DFT results

Crystal	Symmetry	System	Method	Remark	Calculated VBM–CBM gap [eV]	experimental value
hexagonal Y2O2S	-	-	HSE06@PBE	-	4.19	band gap = 4.6 eV
In4Ga3ScN8	Pm	-	mBJ	-	1.55	-
CuBiH4	Cmmm	4 GPa	rev-vdW-DF2	-	0.00	-
RbSr3AsSe2	P4/mmm	ε_biax = -1% in the (001) plane	DFT (PBEsol)	-	0.00	-
B20 RuSi	-	-	DFT (PBE)	-	0.25	band gap = 0.26 eV (electrical transport)
hexagonal CdSe	-	-	HSE06@PBE	-	1.43	band gap = 1.7 eV (hexagonal)
HfCoNi2Si4	Pm	+1% uniaxial strain along [100]	LAK	-	0.00	-
Nb3VN4	Pm-3m	-	revPBE	-	0.00	-
K3Cl2Br	P-3m1	ε_biax = +2% in the (0001) plane	PBE0	-	6.53	-
ordered ZnS0.5Te0.5	R3m	+0.75% strain applied along the [0001] axis	DFT (PBEsol)	-	0.27	unstrained ZnS0.5Te0.5 (alloy): band gap = 2.36 eV
FeSe2	P-3m1	-	hybrid DFT (HSE06)	not the ground state	0.00	FeSe2 (Pnnm): band gap = 0.9 eV
HgGa2	I4/mcm	at the lattice parameters of AuGa2	DFT (r2SCAN)	-	0.00	-
Ge2SnN4	R3m	-	hybrid DFT (HSE06)	-	2.24	-
Ta2O5	I4/mmm	-	HSE06@PBE	-	3.44	Ta2O5 (phase not stated): band gap = 4.0 eV (n-type)
ordered ZnS0.75Se0.25	P3m1	ε_biax = +1% in the (0001) plane	PBE0@PBE	-	3.20	-
InCl	Cmcm	-	HSE06@PBE	-	1.65	-